Calculated properties

Li2SnS2Se [Cmc21] / PET-OMAD-S+D3(BJ) (machine-learned potential) / cell volume per atom: 21.7 Å^3/atom
orthorhombic ordered Ta0.5Nb0.5As [Imm2, No. 44], +2.4% biaxial strain in the (001) plane / LDA / cell volume per atom: 17.3 Å^3/atom
tetragonal BaSr2AlO4F [I4/mcm, No. 140], -0.8% biaxial strain in the (110) plane / HSE06 (remark: doubtful) / electron band mass: 1.09 mₑ
monoclinic Cu2HgSiSeS2Te [Cm, No. 8], +3% uniaxial strain along [001] / revM11 / calculated lowest direct band-gap energy E_dir: 5.749 eV
cubic zirconium telluride (ZrTe) [Fm-3m, No. 225] / PBEsol / E_form: -0.56 eV/atom
cubic TlCaF3 / HSE06 / onset of the high-absorption region (α ≥ 10/μm): 5.925 eV / 589 nm reflectivity: 5.671 % / refractive index at 589 nm: 1.625 / 589 nm extinction coefficient: 0.000 / refractive index at 193 nm: 2.135 / 193 nm extinction coefficient: 0.316
cubic Hf-Pd compound HfPd7 [Fm-3m, No. 225] / PET-OMat-S (machine-learned potential) / cell volume per atom: 15.7 Å^3/atom
tetragonal ordered Mg0.5Cd0.5Zn2Rh4Si [I4/mmm, No. 139] / PBEsol / bulk elastic modulus: 196 GPa
tetragonal cadmium zinc sulfide (Cd2ZnS3) [I4/mmm, No. 139] / PBEsol / cell volume per atom: 18.6 Å^3/atom
In2AlP3 [Imm2], on the lattice of In2AlAs3 / PET-OMat-S+D3(BJ) (machine-learned potential) (remark: without LO-TO splitting) / highest optical phonon frequency at Γ: 362 cm^-1
monoclinic Sc4PbAsTe2 [P2/m, No. 10] / r2SCAN / θD from the mean sound velocity: 302.7 K
alpha-SnO [P4/nmm, No. 129], +1.2% shear strain between [001] and [110] / rVV10 / energy relative to the unstrained structure: 0.192 meV atom⁻¹ / shear component of the stress tensor: 0.284 GPa
CaTiGe2O7 [C2], -1% biaxial strain in the (001) plane / HSE06 / calculated lowest direct band-gap energy E_dir: 5.077 eV / energy relative to the unstrained structure: 1.695 meV atom⁻¹ / average in-plane stress (tensile positive): -2.046 GPa
orthorhombic ordered In0.8Ga0.2P0.2As0.8 [Imm2, No. 44] / r2SCAN / cell volume per atom: 26.7 Å^3/atom
triclinic C20H14N2 [P-1, No. 2] / HSE06+D3 / unit-cell edge length a: 5.705 Å / unit-cell parameter b: 8.853 Å / c lattice constant: 13.09 Å / volumetric mass density: 1.431 g cm⁻³ / average nearest-neighbor distance: 1.143 Å / shortest bond length from C to its first coordination sphere: 1.082 Å; vs experimental value: a = 5.752, b = 8.88, c = 13.167 Å (single crystal, 296 K, single-crystal X-ray diffraction, on the paper's own axes)
UCo5Si3 [P4/mmm], +0.75% biaxial strain in the (001) plane / HSE06 / magnetic moment per atom: 0.79 μB/atom